1. monoclinic KIr(PO4)2 (C2/m, #12): HSE theoretical least direct gap 1.55 eV
2. monoclinic Na4NpO2(CO3)3 (Cc, #9): r2SCAN+U theoretical least direct gap 2.07 eV, theoretical band gap with spin-orbit coupling 1.70 eV
3. rhombohedral C12H24Al2F12N24Zn3 (R-3, #148): HSE theoretical least direct gap 5.62 eV, theoretical band gap with spin-orbit coupling 5.60 eV
4. rhombohedral K3Ce3MnS8 (R-3m, #166): HSE theoretical least direct gap 1.01 eV
5. monoclinic Gd2MgPtO6 (P21/c, #14): r²SCAN theoretical least direct gap 2.61 eV, theoretical band gap with spin-orbit coupling 2.52 eV
6. rhombohedral MgNiF6 (R-3, #148): HSE theoretical least direct gap 4.17 eV, theoretical band gap with spin-orbit coupling 4.17 eV
7. Cs2GeH4 (P21/m): HSE theoretical least direct gap 3.07 eV, theoretical band gap with spin-orbit coupling 3.03 eV
8. hexagonal Cs2NaBi (P63/mmc, #194): HSE theoretical least direct gap 0.60 eV, theoretical band gap with spin-orbit coupling 0.08 eV, theoretical least direct gap with spin-orbit coupling 0.08 eV
9. orthorhombic K2SnI4 (Cmmm, #65): HSE theoretical least direct gap 3.34 eV, theoretical band gap with spin-orbit coupling 2.95 eV, theoretical least direct gap with spin-orbit coupling 3.17 eV
10. tetragonal SnMoO4 (I41md, #109): HSE theoretical least direct gap 1.03 eV
11. hexagonal lanthanum hydroxide (P63/m, #176): HSE theoretical least direct gap 5.41 eV, theoretical band gap with spin-orbit coupling 5.41 eV
12. Ta2PdSe5 (Cmcm): HSE theoretical least direct gap 0.09 eV, theoretical band gap with spin-orbit coupling 0.11 eV, theoretical least direct gap with spin-orbit coupling 0.13 eV
13. monoclinic Na3AmI6 (C2, #5): HSE theoretical least direct gap 1.87 eV
14. cubic silver(I) fluoride (Pm-3m, #221): HSE theoretical least direct gap 2.29 eV, theoretical band gap with spin-orbit coupling 1.18 eV, theoretical least direct gap with spin-orbit coupling 2.04 eV [expt.: AgF (Fm-3m): smallest direct gap = 4.63 eV (single crystal, direct transition at zone centre), band gap = 2.8 eV (4.8 K)]
15. orthorhombic CaLuO(BO3) (Pnma, #62): HSE theoretical least direct gap 6.09 eV, theoretical band gap with spin-orbit coupling 6.07 eV, theoretical least direct gap with spin-orbit coupling 6.07 eV
16. orthorhombic SrWON2 (Pmc21, #26): r²SCAN theoretical least direct gap 1.32 eV, theoretical band gap with spin-orbit coupling 0.63 eV
17. triclinic SrAg2SiSe3S (P1, #1): HSE theoretical least direct gap 1.53 eV, theoretical band gap with spin-orbit coupling 1.14 eV
18. monoclinic Na2Li2IrO4 (C2/m, #12): HSE theoretical least direct gap 1.60 eV
19. trigonal RbDyW2O8 (P-3m1, #164): HSE (remark: 4f levels left out) theoretical least direct gap 6.28 eV, theoretical band gap with spin-orbit coupling 6.05 eV, theoretical least direct gap with spin-orbit coupling 6.13 eV
20. Na3TlIn2Br6 (C2/m): r2SCAN+rVV10 theoretical least direct gap 2.78 eV, theoretical band gap with spin-orbit coupling 2.42 eV
21. UNpO5 (C2/c): HSE theoretical least direct gap 2.57 eV
22. monoclinic Be2ICl3 (Cm, #8): HSE theoretical least direct gap 6.52 eV, theoretical band gap with spin-orbit coupling 6.35 eV, theoretical least direct gap with spin-orbit coupling 6.37 eV
23. CsHfS3 (C2/c): HSE theoretical least direct gap 2.73 eV, theoretical band gap with spin-orbit coupling 2.61 eV, theoretical least direct gap with spin-orbit coupling 2.74 eV
24. C4H4N2OS (P21/c): HSE theoretical least direct gap 3.24 eV, theoretical band gap with spin-orbit coupling 3.24 eV
25. tetragonal K3Cu2MgF9 (P4/mmm, #123): HSE theoretical least direct gap 3.35 eV
26. RaSrGa4O8 (Imm2): HSE theoretical least direct gap 4.83 eV, theoretical band gap with spin-orbit coupling 4.80 eV, theoretical least direct gap with spin-orbit coupling 4.80 eV
27. IrSe2 (Pnma): HSE theoretical least direct gap 1.01 eV, theoretical band gap with spin-orbit coupling 0.68 eV, theoretical least direct gap with spin-orbit coupling 0.97 eV [expt.: optical gap = 1.0 eV (300 K, direct, approximate)]
28. triclinic C10H12N2O3S (P-1, #2): HSE theoretical least direct gap 3.24 eV, theoretical band gap with spin-orbit coupling 3.18 eV
29. tetragonal RbHgF (P4/nmm, #129): HSE theoretical least direct gap 1.94 eV, theoretical band gap with spin-orbit coupling 1.40 eV, theoretical least direct gap with spin-orbit coupling 1.81 eV
30. cubic Ba2BiPaO6 (Fm-3m, #225): r²SCAN theoretical least direct gap 2.50 eV, theoretical band gap with spin-orbit coupling 2.39 eV
31. cubic Ba2CrTaO6 (Fm-3m, #225): HSE theoretical least direct gap 4.19 eV, theoretical band gap with spin-orbit coupling 3.99 eV
32. orthorhombic RbZnRhF6 (Imma, #74): r²SCAN theoretical least direct gap 1.81 eV